First-principles data

compound  symmetry  case  functional  remark  result  experiment
rhombohedral CaCo2HfO6  R32, #155  -  MACE-MPA-0 (machine-learned potential)  -  atomic volume 10 Å³ per atom  -
cubic Cu2O  Pn-3m, #224  +1.5% shear strain between [001] and [110]  DFT (LDA)  -  CBM effective mass 0.93 m_0  unstrained Cu2O (Pn-3m): electron mass 0.99 m_e
wurtzite SiGe  P63mc  -2.25% uniaxial strain along [1-100], other dimensions held  DFT (LDA)  without LO-TO splitting  highest optical phonon frequency at Γ 424 1/cm  Si0.5Ge0.5 (diamond-type random alloy, Fd-3m): highest zone-centre phonon 490 cm⁻¹ (film, 300 K, Raman scattering)
monoclinic PdRuSi2  P2_1/m, #11  +2% biaxial strain in the (001) plane  DFT-PBE  -  elastic strain energy 9.993 meV atom⁻¹; average in-plane stress (tensile positive) 5.554 GPa  -
trigonal Co5Ag6Cu  P3m1, #156  -1.2% biaxial strain in the (10-10) plane  DFT-PBE  -  unit-cell parameter c 26.57 Å; density ρ 9.655 g cm⁻³; ⟨d_NN⟩ 2.602 Å; minimum first-shell distance around Cu 2.711 Å; longest Cu–neighbour distance in the first coordination sphere 2.757 Å; strain along the (10-10) plane normal 1.014 %  -
HfNb2TiSi8  Cm  -  DFT-PBEsol  -  ΔH_f -0.6 eV per atom  -
tetragonal Zn3P2  -  -  DFT-r2SCAN  -  computed minimum direct band gap 0.684 eV  band gap 1.5 eV
orthorhombic PdNi2  Immm, #71  +1.5% uniaxial strain along [001]  MEAM (force field)  -  elastic strain energy 1.365 meV atom⁻¹; uniaxial normal stress (compression negative) 2.275 GPa  -
rhombohedral ZnSiAsSb  R3m, #160  -0.5% biaxial strain in the (0001) plane  DFT-PBE  -  lattice parameter a 4.151 Å; unit-cell parameter c 20.48 Å; density ρ 4.730 g cm⁻³; ⟨d_NN⟩ 2.525 Å; minimum first-shell distance around As 2.496 Å; longest As–neighbour distance in the first coordination sphere 2.552 Å  -
BaCaTi2O6  P4/mmm  -2.4% biaxial strain in the (110) plane  DFT-PBE  -  elastic strain energy 16.91 meV atom⁻¹; average in-plane stress (tensile positive) -9.357 GPa  -
Hf5Nb3C8  P4mm  -  PW91  doubtful: it includes the strain energy of another functional's geometry  ΔH_f -0.9 eV per atom  -
orthorhombic GeSi2O6  C222, #21  -  DFT-PBEsol  -  atomic volume 15 Å³ per atom  -
NaBa3BiO6  R-3c  -  DFT (LDA)  -  hole eff. mass (directional harmonic avg.) 1.961 m_0  -
rhombohedral Mo3Sb2  R-3m, #166  -  DFT-PBE  -  density of states within about 0.2 eV of the Fermi energy 0.763 states/eV per atom  -
trigonal Al3PAs2  P3m1, #156  -  DFT-PBE  -  aggregate shear-wave velocity V_S 3.630 km/s; Θ_D (elastic) 424.5 K  -
V2IrNiSi2  R3m  -  DFT-PBE  doubtful: it includes the strain energy of another functional's geometry  ΔH_f -0.4 eV per atom  -
LaPd2Si3  P6/mmm  -  DFT-PBEsol  -  ΔH_f -0.7 eV per atom  -
zinc-blende ZnS  F-43m, #216  -1.5% biaxial strain in the (001) plane  GW (G0W0@PBE)  -  computed band gap E_g 3.2 eV  unstrained ZnS (F-43m): band gap 3.7 eV (295 K, optical transmission)
L12 YAl3  Pm-3m  -  PET-OMat-S (machine-learned potential)  -  atomic volume 19 Å³ per atom  -
tetragonal Mn3Fe3Sn2N2  P-4m2, #115  -  DFT-PBE  -  total magnetic moment per atom 1.1 μ_B/atom  -
naquite (FeSi)  -  +1.6% biaxial strain in the (001) plane  HSEsol  doubtful: the k-points may have missed a band edge, or a crossing of bands  computed band gap E_g 1.4 eV  unstrained FeSi (P213): band gap 0.04 eV (approximate value, correlation-induced gap)
trigonal Sb3TeSe2  P-3m1, #164  -  DFT-HSE06  doubtful: the gap is so narrow that the bands may be crossed or inverted  computed minimum direct band gap 0.107 eV  -
monoclinic ordered Cd0.5Mg0.5Se  Cm, #8  -  DFT-HSE06  -  computed band gap E_g 2.4 eV  -
rhombohedral GeSiCSn  R3m, #160  +1.2% biaxial strain in the (10-10) plane  DFT-PBE  -  lattice parameter a 3.701 Å; unit-cell parameter c 38.56 Å; density ρ 4.991 g cm⁻³; ⟨d_NN⟩ 2.186 Å; minimum first-shell distance around Si 1.927 Å; longest Si–neighbour distance in the first coordination sphere 2.443 Å  -
rhombohedral ordered Si0.5Ge0.3Sn0.2  R3m, #160  -0.75% biaxial strain in the (0001) plane  GFN1-xTB (tight binding)  -  atomic volume 24 Å³ per atom  -
hexagonal ordered W0.75Mo0.25Se2  P-6m2, #187  +1% uniaxial strain along [11-20]  HSE06@PBE  -  computed band gap E_g 1.3 eV  -
cubic KLaNbRuO6  F-43m, #216  +3% uniaxial strain along [111]  DFT-PBEsol  -  lattice parameter a 7.921 Å; density ρ 6.261 g cm⁻³; ⟨d_NN⟩ 2.113 Å; minimum first-shell distance around Nb 1.962 Å; longest Nb–neighbour distance in the first coordination sphere 1.986 Å; mean transverse normal strain -0.852 %  -
AlInC3N6  R3c  -  DFT-PBEsol  -  lowest zone-centre optic mode frequency (negative when imaginary) 69.01 1/cm  -
cubic GeS  F-43m, #216  -  DFT-r2SCAN  -  atomic volume 28 Å³ per atom  GeS (Pnma): volume 20.48 Å³/atom (diffraction)
rhombohedral ScBN2  R3m, #160  on the lattice of GaBN2  DFT-PBEsol  -  computed band gap E_g 2.6 eV  -
BaCaMn2Bi4  P4mm  -2% biaxial strain in the (100) plane  DFT-PBEsol  not the ground state  unit-cell parameter c 10.78 Å; density ρ 8.406 g cm⁻³; ⟨d_NN⟩ 3.030 Å; minimum first-shell distance around Ca 3.320 Å; longest Ca–neighbour distance in the first coordination sphere 3.431 Å; strain along the (100) plane normal 1.639 %  -
monoclinic K3TaNb2O9  Cm, #8  +2% biaxial strain in the (100) plane  DFT-PBEsol  -  atomic volume 13 Å³ per atom  -